| formula | symmetry | case | theory | remark | mean atomic volume [Å³/atom] | expt. |
|---|---|---|---|---|---|---|
| Y5Sc3Sb8 | R-3m | - | r²SCAN | - | 28.3 | - |
| Pb2HfZrO6 | Fm-3m | - | r²SCAN | - | 14.3 | - |
| UCoGa | P-62m | +2.4% isotropic strain within the (0001) plane | MACE-MPA-0 (machine-learned potential) | - | 17.0 | - |
| LaBiO4 | C2/c | +1% axial strain in the [010] direction | HSE06 | - | 14.8 | - |
| Mg2Sn4CN | P-3m1 | - | r²SCAN | - | 19.1 | - |
| ZrAu3 | Pmmn | - | SevenNet-0 (machine-learned potential) | - | 18.8 | - |
| CsZnP | P-6m2 | -2.4% uniaxial strain along [1-100] | PET-OMAD-S (machine-learned potential) | - | 26.9 | - |
| Cs2TcF6 | P-3m1 | - | SevenNet-0 (machine-learned potential) | - | 20.2 | volume = 18.66 Å³/atom (200 K, diffraction) |
| ferberite (FeWO4) | P2/c | - | optB88-vdW | - | 11.1 | volume = 11.66 Å³/atom (diffraction) |
| Al3P2As | P3m1 | P = 2 GPa | PET-MAD-S 1.6 (machine-learned potential) | - | 20.8 | - |
| Ti5VAg8 | Cmmm | - | PBEsol | not the ground state | 16.3 | - |
| HfZr2SiC4 | P3m1 | at 5 GPa | SevenNet-l3i5 (machine-learned potential) | - | 14.6 | - |
| CaWS4 | P2/c | - | HSE06 | - | 22.2 | - |
| Pd3Ni3Cd2 | Pmmm | - | r²SCAN | - | 14.4 | - |
| LaErCu2Si2 | P-3m1 | - | PET-OMat-S (machine-learned potential) | - | 19.6 | - |
| CO2 | R-3c | - | BLYP+D3 | - | 13.4 | CO2 (Pa-3): volume = 14.82 Å³/atom (150 K, diffraction) |
| Mg2PbZnS4 | P3m1 | - | HSE06 | - | 24.5 | - |
| Sc2TaCo | Imm2 | -1% biaxial strain in the (010) plane | r²SCAN | - | 17.9 | - |
| Hf6PtAl2 | P-62m | - | PBEsol | - | 19.6 | - |
| Zn3As2 | R-3c | - | PBEsol | - | 17.9 | Zn3As2 (Pn-3m): volume = 19.61 Å³/atom (diffraction) |
| SmIr3B | Pm-3m | -0.75% biaxial strain in the (001) plane | PET-OMat-S (machine-learned potential) | - | 15.3 | - |
| KLaRu2O6 | P4/mmm | - | PBEsol | doubtful | 11.9 | - |
| AmBr3 | P6_3/m | - | PBEsol | - | 28.4 | - |
| Fe7Ni2 | P-3m1 | +3.6% isotropic strain within the (0001) plane | r²SCAN | - | 12.2 | - |